DFT results

## cubic InTe in Fm3̄m, no. 225, under 4 GPa pressure
DFT (PBE) results
remark: without LO-TO splitting
highest-frequency Γ mode without LO–TO splitting: 101 1/cm

## tetragonal ordered Ga₀.₅Al₀.₅P in P4̄m2, no. 115, under uniaxial strain of -0.75% in the [001] direction
DFT (PBEsol) results
remark: without LO-TO splitting
highest-frequency Γ mode without LO–TO splitting: 436 1/cm

## ScAlN2 in P3m1, +3% biaxial strain in the (0001) plane, other dimensions held
DFT (PBE) results
remark: without LO-TO splitting
highest-frequency Γ mode without LO–TO splitting: 613 1/cm

## hexagonal ordered W₀.₇₅Mo₀.₂₅S₂ in P6̄m2, no. 187, (0001) biaxial strain, ε = -3%
PBE+D3(BJ) results
remark: without LO-TO splitting
highest-frequency Γ mode without LO–TO splitting: 478 1/cm

## double perovskite Ba2MgWO6 in Fm-3m
DFT (PBEsol) results
remark: without LO-TO splitting
highest-frequency Γ mode without LO–TO splitting: 809 1/cm
measured: highest zone-centre phonon = 817 cm⁻¹ (ordered perovskite, nu1 mode of WO6 octahedron, Raman)

## rocksalt TiN in Fm3̄m, no. 225, (001) biaxial strain, ε = +1.5%
DFT-LDA results
remark: without LO-TO splitting
highest-frequency Γ mode without LO–TO splitting: 568 1/cm

## cubic IrAl₂ in Fm3̄m, no. 225
PET-OMat-S (machine-learned potential) results
remark: without LO-TO splitting
highest-frequency Γ mode without LO–TO splitting: 307 1/cm

## AlBAs2 in R3m, +3% uniaxial strain along [0001]
PW91 results
remark: without LO-TO splitting
highest-frequency Γ mode without LO–TO splitting: 587 1/cm

## hexagonal-diamond Ge in P6₃/mmc, no. 194
DFT-LDA results
remark: without LO-TO splitting
highest-frequency Γ mode without LO–TO splitting: 297 1/cm
measured: highest zone-centre phonon = 299 cm⁻¹ (4-layer polytype, powder, Raman)

## rhombohedral PbZnSeTe in R3m, no. 160
MACE-MPA-0 (machine-learned potential) results
remark: without LO-TO splitting
highest-frequency Γ mode without LO–TO splitting: 167 1/cm

## tetragonal GeS₂ in I4̄2d, no. 122
DFT (PBEsol) results
remark: without LO-TO splitting
highest-frequency Γ mode without LO–TO splitting: 402 1/cm

## rhombohedral ZnGeN₂ in R3m, no. 160, (0001) biaxial strain, ε = +1.6%
DFT-LDA results
remark: without LO-TO splitting
highest-frequency Γ mode without LO–TO splitting: 770 1/cm
measured: unstrained ZnGeN2 (Pna21): highest zone-centre phonon = 785.9 cm⁻¹ (single crystal, polarized micro-Raman)

## CdHgBe2S4 in P3m1, +0.75% uniaxial strain along [0001]
DFT (PBEsol) results
remark: without LO-TO splitting
highest-frequency Γ mode without LO–TO splitting: 609 1/cm

## KTlI2 in P-3m1
RPBE results
remark: without LO-TO splitting
highest-frequency Γ mode without LO–TO splitting: 98 1/cm

## marcasite-type FeP₂ in Pnnm, no. 58
DFT (PBE) results
remark: without LO-TO splitting
highest-frequency Γ mode without LO–TO splitting: 477 1/cm

## rhombohedral ordered Sn₀.₄₃₇₅Si₀.₅₆₂₅ in R3m, no. 160
SevenNet-l3i5 (machine-learned potential) results
remark: without LO-TO splitting
highest-frequency Γ mode without LO–TO splitting: 409 1/cm

## tetragonal Fe₅Pt₃Ni₂ in P4/mmm, no. 123
PET-OMat-S (machine-learned potential) results
remark: without LO-TO splitting
highest-frequency Γ mode without LO–TO splitting: 268 1/cm

## Pt8Al2Te in P4/mmm
SevenNet-0 (machine-learned potential) results
remark: without LO-TO splitting
highest-frequency Γ mode without LO–TO splitting: 210 1/cm

## tetragonal Mg₂CdZnO₄ in P4/mmm, no. 123
SevenNet-l3i5 (machine-learned potential) results
remark: without LO-TO splitting
highest-frequency Γ mode without LO–TO splitting: 533 1/cm

## hexagonal NaBeSb in P6₃/mmc, no. 194, (0001) biaxial strain, ε = -2.4%
DFT (r2SCAN) results
remark: without LO-TO splitting
highest-frequency Γ mode without LO–TO splitting: 588 1/cm

## hexagonal ordered GaTe₀.₅Se₀.₅ in P6₃mc, no. 186, (0001) biaxial strain, ε = -1.5%
r2SCAN+rVV10 results
remark: without LO-TO splitting
highest-frequency Γ mode without LO–TO splitting: 301 1/cm

## tetragonal FeRu in P4/mmm, no. 123, under uniaxial strain of -0.5% in the [100] direction
SevenNet-l3i5 (machine-learned potential) results
remark: without LO-TO splitting
highest-frequency Γ mode without LO–TO splitting: 306 1/cm

## trigonal ordered Zr₀.₅Ti₀.₅S₂ in P3̄m1, no. 164, (0001) biaxial strain, ε = -2.4%
PBE+D3(BJ) results
remark: without LO-TO splitting
highest-frequency Γ mode without LO–TO splitting: 386 1/cm

## orthorhombic Mg₂Cd₂S₃Se in Cmmm, no. 65, (010) biaxial strain, ε = +1%
DFT (PBE) results
remark: without LO-TO splitting
highest-frequency Γ mode without LO–TO splitting: 275 1/cm

## LaScO3 in P3m1
MACE-MPA-0 (machine-learned potential) results
remark: without LO-TO splitting
highest-frequency Γ mode without LO–TO splitting: 560 1/cm

## GeS, ultrathin sheet, +1.5% uniaxial strain along the shortest lattice vector
SevenNet-0 (machine-learned potential) results
remark: without LO-TO splitting
highest-frequency Γ mode without LO–TO splitting: 231 1/cm

## orthorhombic SnWO₅ in Pmn2₁, no. 31
PET-OMat-S (machine-learned potential) results
remark: doubtful; without LO-TO splitting
highest-frequency Γ mode without LO–TO splitting: 930 1/cm

## tetragonal TaTiN₂ in P4/mmm, no. 123, (001) biaxial strain, ε = +1.6%
CHGNet 0.3.0 (machine-learned potential) results
remark: without LO-TO splitting
highest-frequency Γ mode without LO–TO splitting: 355 1/cm

## cubic PbHfO₃
DFT (PBE) results
remark: without LO-TO splitting
highest-frequency Γ mode without LO–TO splitting: 560 1/cm

## GeTiO3 in Pm-3m
SevenNet-0 (machine-learned potential) results
remark: without LO-TO splitting
highest-frequency Γ mode without LO–TO splitting: 531 1/cm

## cubic SrHfO₃ in Pm3̄m, no. 221, under 20 GPa pressure
DFT-LDA results
remark: without LO-TO splitting
highest-frequency Γ mode without LO–TO splitting: 750 1/cm

## wolframite InTaO₄
CHGNet 0.3.0 (machine-learned potential) results
remark: without LO-TO splitting
highest-frequency Γ mode without LO–TO splitting: 742 1/cm
measured: highest zone-centre phonon = 829 cm⁻¹ (powder, Raman scattering)